DFT results

orthorhombic O4 P1 Tl1 (space group Cmcm, no. 63) by r²SCAN+rVV10 => volume 12.9 Å³/atom; vs measured: volume = 12.73 Å³/atom (diffraction)
orthorhombic F1 Se1 Y1 (space group Pnma, no. 62) by r²SCAN+D4 => volume 21.4 Å³/atom; vs measured: volume = 21.28 Å³/atom (diffraction)
orthorhombic Ni1 P1 Ti1 (space group Pnma, no. 62) by r2SCAN => volume 12.3 Å³/atom
monoclinic Cs1 Si1 Te3 Zn1 (space group C2/m, no. 12) by PBEsol => volume 33.4 Å³/atom
orthorhombic Cl1 Tl1 (space group Cmcm, no. 63) by r²SCAN+rVV10 => volume 30.5 Å³/atom; vs measured: Cl1 Tl1 (Pm-3m): volume = 29.68 Å³/atom (diffraction)
tetragonal Co4 Pa3 Sn4 Th1 (space group I-42m, no. 121) by PBEsol => volume 21.2 Å³/atom
hexagonal N3 Sc2 Ta1 (space group P63/mmc, no. 194) by r2SCAN => volume 10.9 Å³/atom
monazite-type LaAsO4 by r2SCAN => volume 13.9 Å³/atom
orthorhombic N4 Nb2 O1 Ti1 (space group Cmcm, no. 63) by r2SCAN => volume 12.5 Å³/atom
LaI3 (space group Cmcm) by r²SCAN+D4 => volume 40.0 Å³/atom
LiLa2FeO6 (space group R-3) by r2SCAN => volume 11.2 Å³/atom
ScHf3Sn2B4 (space group P3m1) by r2SCAN => volume 14.7 Å³/atom
monoclinic O5 S1 Ti1 (space group Cc, no. 9) by r²SCAN+D4 => volume 11.8 Å³/atom; vs measured: O5 S1 Ti1 (Pnma): volume = 12.95 Å³/atom (298 K, diffraction)
rhombohedral As1 Ca2 Ga2 (space group R-3m, no. 166) by r2SCAN => volume 23.5 Å³/atom
orthorhombic Ag2 Sr1 (space group Imma, no. 74) by r2SCAN => volume 25.5 Å³/atom; vs measured: volume = 25.57 Å³/atom (diffraction)
trigonal As4 B2 O21 Si6 (space group P3, no. 143) by r²SCAN+rVV10 => volume 13.8 Å³/atom